Computed values

Cd3Hg5S7Se in P3m1 was studied in SG4, where its theoretical band-gap energy equals 0.0 eV.
Within HSE, Ir₂CoPt in P4mm, no. 99 (parallel spin alignment) is found to have a theoretical band-gap energy of 0.0 eV.
Y₂Ni₂Ga₃ in C2/m, no. 12 was studied in vdW-DF-C09, where its theoretical band-gap energy equals 0.0 eV.
Within HSE03, Co₂PtAl₄ in Imm2, no. 44 is found to have a theoretical band-gap energy of 0.0 eV.
Sr₃Ga₂Se₆ in I4/mmm, no. 139 was studied in r²SCAN, where its theoretical band-gap energy equals 0.0 eV.
LaRuMnSi₂ in I4̄m2, no. 119 was studied in GGA-PBEsol, where its theoretical band-gap energy equals 0.0 eV.
C₄O₂Se₄ in P2₁/c, no. 14 (cell parameters taken from C₄O₂S₄) was studied in r2SCAN+D3(BJ), where its theoretical band-gap energy equals 2.4 eV.
Within GGA-PBEsol, Fe₅Co₂Ni in F222, no. 22 is found to have a theoretical band-gap energy of 0.0 eV.
Within HSE, Zr2SiGeO8 in I-4m2 is found to have a theoretical band-gap energy of 6.5 eV.
Within r2SCAN+rVV10, CdHg₄SeTe₄ in Imm2, no. 44 ((001)-plane biaxial strain: -3%) is found to have a theoretical band-gap energy of 0.0 eV.
Within PBEsol+U, In₂GeF₆ in C2/m, no. 12 (cell parameters taken from In₂TiF₆) is found to have a theoretical band-gap energy of 2.3 eV.
CrRhNi2 in I-4m2 was studied in r²SCAN, where its theoretical band-gap energy equals 0.0 eV.
Within PBEsol+DMFT, MnGeO3 in R32 (remark: not the ground state) is found to have a theoretical band-gap energy of 2.4 eV.
Within HSE, Li₆WO₆ in R3̄, no. 148 (cell parameters taken from Li₆UO₆) is found to have a theoretical band-gap energy of 4.9 eV.
Sc₆SnGeS₄ in C2/m, no. 12 was studied in r²SCAN, where its theoretical band-gap energy equals 0.0 eV.
EuCu₂Ga₂ in P4/nmm, no. 129 was studied in r²SCAN, where its theoretical band-gap energy equals 0.0 eV.
Within DD-RSH-CAM, Ba₂SrI₆ in P6̄2m, no. 189 is found to have a theoretical band-gap energy of 4.5 eV.
AuCuZn₂ in Pmmn, no. 59 ((001)-plane biaxial strain: -2.4%, cell clamped out of plane) was studied in HSEsol, where its theoretical band-gap energy equals 0.0 eV.
C31H27NO in P1 was studied in DD-RSH-CAM, where its theoretical band-gap energy equals 4.3 eV.
CaAg2S2 in I41/amd (on the lattice of SrAg2S2) was studied in HSE, where its theoretical band-gap energy equals 3.0 eV.
Within GGA-PBEsol, Ca₂SnO₄ in Pbam, no. 55 is found to have a theoretical band-gap energy of 2.9 eV. In the lab, Ca2SnO4 (Pbam) shows a band gap of 5.05 eV.
SnSi₅N₈ in Pm, no. 6 (applied [010]–[001] shear of +6.75%) was studied in evGW@r2SCAN, where its theoretical band-gap energy equals 5.4 eV.
Na2ZrF6 in P-31m was studied in HSE, where its theoretical band-gap energy equals 9.4 eV.
TiVO₄ in I4̄m2, no. 119 (cell parameters taken from TiNbO₄) was studied in TPSS, where its theoretical band-gap energy equals 0.0 eV.
NiCo6Ge in P-6m2 (-1.5% biaxial strain in the (0001) plane) was studied in DFT-LDA, where its theoretical band-gap energy equals 0.0 eV.
Ta₂PdS₆ in C2/m, no. 12 was studied in vdW-DF-C09, where its theoretical band-gap energy equals 0.0 eV. Experiment gives Ta2PdS6 (C2/m) a band gap of 0.82 eV (nanostructure, 3 layers).
C18H8N4O2 in C2/m was studied in DFT-LDA, where its theoretical band-gap energy equals 1.2 eV.
Within HISS, CSe₂ in Cmce, no. 64 (at 3 GPa) is found to have a theoretical band-gap energy of 2.0 eV.
SrBiO₃ in P2₁/c, no. 14 (applied [100]–[010] shear of +0.75%) was studied in HSE, where its theoretical band-gap energy equals 1.4 eV.
Rh₇Ag in Fm3̄m, no. 225 ((001)-plane biaxial strain: -1.2%) was studied in HSEsol, where its theoretical band-gap energy equals 0.0 eV.
Within HSE06+D3(BJ), CrRhTe in Cmcm, no. 63 (at 4 GPa) is found to have a theoretical band-gap energy of 0.0 eV.
Within GGA-PBEsol, Fe₂Mo in P6₃/mmc, no. 194 (remark: doubtful) is found to have a theoretical band-gap energy of 0.0 eV.